(11-20) Y<sub>2</sub>Cu<sub>2</sub>GeSn surface (space group P3m1), 4.4 Å thick film; DFT (LDA); electron affinity χ: 3.36 eV
A15 Mo3Al (space group Pm-3n), Re substituting for Mo, 1 in 24; SevenNet-l3i5 (machine-learned potential); substitution energy E<sub>sub</sub>: 0.10 eV
Hf<sub>4</sub>RhAu (space group P4/mmm), neutral Hf-on-Rh antisite, 24-site supercell, all Δμ = 0 relative to the elemental phases; mBEEF (remark: doubtful: it includes the strain energy of another functional's geometry); defect formation enthalpy ΔH<sub>f</sub>: 3.54 eV
MoW<sub>4</sub>Al (space group C2/m); SevenNet-0 (machine-learned potential); shear sound speed (polycrystalline): 1.502 km/s; Debye temperature from elastic wave velocities: 202.3 K
K2NiF4-type dicalcium silicate (space group I4/mmm), Pd on the Ca site, doped with 25% palladium; DFT-PBEsol (remark: doubtful); calculated maximum gap around the Fermi energy: 1.889 eV
CuAg<sub>3</sub>Zn<sub>2</sub>Si<sub>2</sub>S<sub>8</sub> (space group C2); hybrid DFT (HSE06); Cu<sub>2</sub>ZnSiS<sub>4</sub>–Ag<sub>2</sub>ZnSiS<sub>4</sub> mixing energy (I-4 endmembers as reference): 3.857 meV per atom
Pd5Au7 (space group C2/m), (100) surface, 19.3 Å film; r2SCAN+SOC; work function Φ: 5.19 eV
(010) Sc<sub>3</sub>P surface (space group Pnma), 4.1 Å thick film; DFT (r2SCAN); mean density of states in a window of roughly ±0.2 eV centred on E<sub>F</sub>: 1.257 states/eV per atom
(10-10) LuPtSn surface (space group P-62m), 12.8 Å thick film; DFT (r2SCAN); avg. NN distance r<sub>NN</sub>: 2.786 angstrom; geometric slab thickness excluding atomic radii: 11.16 angstrom; minimum interatomic distance: 2.692 angstrom
BaAgAl<sub>2</sub> (space group C2/m); BEEF-vdW; mean density of states in a window of roughly ±0.4 eV centred on E<sub>F</sub>: 0.698 states/eV per atom
B2 TiRu (space group Pm-3m); DFT-PBEsol; mean density of states in a window of roughly ±0.4 eV centred on E<sub>F</sub>: 0.292 states/eV per atom
Hf<sub>3</sub>Ru<sub>4</sub>Al (space group R-3m), W on the Hf site (14-fold site), sublattice concentration 1/12; DFT-PBEsol; substitution energy E<sub>sub</sub>: 1.21 eV
CoTeBr (space group Pmmn); vdW-DF; calculated bandgap energy: 0.00 eV
(001) GeSi<sub>5</sub> surface (space group P2<sub>1</sub>/m), 9.5-Å-thick slab passivated with hydrogen; hybrid DFT (HSE06); electron affinity χ: 3.45 eV
(101) NbCrN surface (space group P4/nmm), 11.1 Å thick film; MACE-MPA-0 (machine-learned potential); surface formation energy: 2.66 J m⁻²
NbVAs<sub>2</sub>Te<sub>2</sub> (space group C2/c); PET-OMat-S (machine-learned potential); ΔE<sub>f</sub>: -0.39 eV/atom
Sr<sub>2</sub>CuO<sub>2</sub>ClI (space group I4mm), neutral I vacancy, 35-site supercell, all Δμ = 0 relative to the elemental phases; DFT-PBEsol; defect formation enthalpy ΔH<sub>f</sub>: 1.43 eV
In<sub>2</sub>AlAsSb<sub>2</sub> (space group P3m1), neutral Al-on-Sb antisite (site 2 of 4), 36-site supercell, all Δμ = 0 relative to the elemental phases; DFT (r2SCAN); defect formation enthalpy ΔH<sub>f</sub>: 1.71 eV
TaPt<sub>5</sub> (space group C2/m); mBEEF (remark: doubtful: it includes the strain energy of another functional's geometry); ΔE<sub>f</sub>: -0.55 eV/atom
WMo3Se4Te4 (space group Cm), sheet, 1 layer; HSE06+D3; calculated bandgap energy: 1.86 eV
Li2Sb (space group P31c), Cu substituting for Li (13-fold site), 1 in 36; hybrid DFT (HSE06); calculated HOMO-LUMO gap: 0.000 eV
InAl4N5 (space group I-4), Ge substituting for N (next to 3 Al and 1 In), 1 in 20; PBE0-1/3 (remark: doubtful); calculated maximum gap around the Fermi energy: 2.290 eV; vs experiment: Al0.8In0.2N (alloy, P63mc): band gap = 4.44 eV (film, in the basal plane, 300 K, spectroscopic ellipsometry)
MgLaNO (space group Pmc2<sub>1</sub>), Au on the Mg site, sublattice concentration 1/8; hybrid DFT (HSE06); calculated maximum gap around the Fermi energy: 1.672 eV; calculated HOMO-LUMO gap: 0.000 eV; total spin moment m<sub>s</sub> of the cell: 1 μ_B; maximum local spin moment: 0.150 μ_B
(001) MnFe<sub>2</sub> surface (space group Fmmm), 6.0 Å thick film; DFT-PBEsol; surface formation energy: 2.96 J m⁻²